| Compound | Symmetry | Case | Method | Remark | Result | measured |
|---|---|---|---|---|---|---|
| cubic BaCuGa(1 1 0) | P2$_{1}$3 | - | DFT (r2SCAN) | - | adsorption energy of whole NH3 in r2SCAN -0.65 eV | - |
| hexagonal PbY$_{4}$N$_{3}$(0001) | P6$_{3}$/mmc | - | DFT (r2SCAN) | - | surface energy 1.6 J/m² | - |
| monoclinic BaIr$_{2}$Si$_{2}$(1 1 0) | P2$_{1}$/c | - | RPBE | - | adsorption energy of C by RPBE 2.97 eV | - |
| C11b NbSi$_{2}$(1 1 0) | - | - | DFT (r2SCAN) | - | surface energy 2.0 J/m² | - |
| AgSbTeO6 | P-31c | - | hybrid DFT (HSE06) | - | calculated band gap 1.9 eV | - |
| orthorhombic AlNbO$_{4}$ | Pbcn | - | DFT (r2SCAN) | - | hole self-trapping energy 0.657 eV; depth of the self-trapped hole's level 1.87 eV | - |
| rhombohedral Mg$_{2}$RhCu$_{3}$(11$\bar{2}$3) | R$\bar{3}$m | - | DFT (r2SCAN) | - | work function 4.1 eV | - |
| GaNaTe2 | I4/mcm | (211) slab | r²SCAN+rVV10 | - | surface energy 0.4 J/m² | - |
| Sc7ZrN8 | Fm-3m | - | DFT (r2SCAN) | - | formation energy -2.2 eV per atom | - |
| zircon-type DyVO$_{4}$ | - | - | G₀W₀@r²SCAN | 4f levels left out | calculated band gap by G0W0 5.21 eV | band gap 3.65 eV (powder, diffuse reflectance) |
| Na2Ti6O13 | C2/m | - | r²SCAN for the defects, against the other code's G0W0 band edges | - | p-type doping limit above G0W0's valence-band top 2.29 eV; n-type doping limit below G0W0's conduction-band bottom 0.36 eV | - |
| orthorhombic Pd$_{2}$Te | Pnma | - | DFT (r2SCAN) | - | density 9.89 g/cm³; cohesive energy 3.80 eV/atom; states at Fermi level 0.49 per eV per atom | - |